Within PBEsol, monoclinic Cu<sub>4</sub>Zn<sub>2</sub>Sn<sub>2</sub>Se<sub>3</sub>STe<sub>4</sub> in Cm is found to have a volume of 24.8 Å^3/atom.
Within PBEsol, an As-for-P substitution (next to 3 Ti and 3 V) in trigonal TiV<sub>3</sub>C<sub>2</sub>P<sub>2</sub> in P3m1 (1 of 8 replaced) is found to have a DOS within ~0.4 eV of E<sub>F</sub> of 0.390 states/eV per atom.
rhombohedral Ta<sub>4</sub>BiS<sub>7</sub> in R-3m (long dopant–dopant distance) was studied in r2SCAN (remark: doubtful: it includes the strain energy of another functional's geometry), where its pair association energy (negative favors association) equals -0.078 eV.
Experimentally, LuVO4 (I41/amd) has a band gap of 3.87 eV (luminescence excitation spectra). zircon lutetium orthovanadate was studied in r2SCAN+rVV10, where its calculated maximum bandgap in the neighbourhood of the Fermi energy equals 3.317 eV and its calculated HOMO-LUMO gap equals 3.317 eV.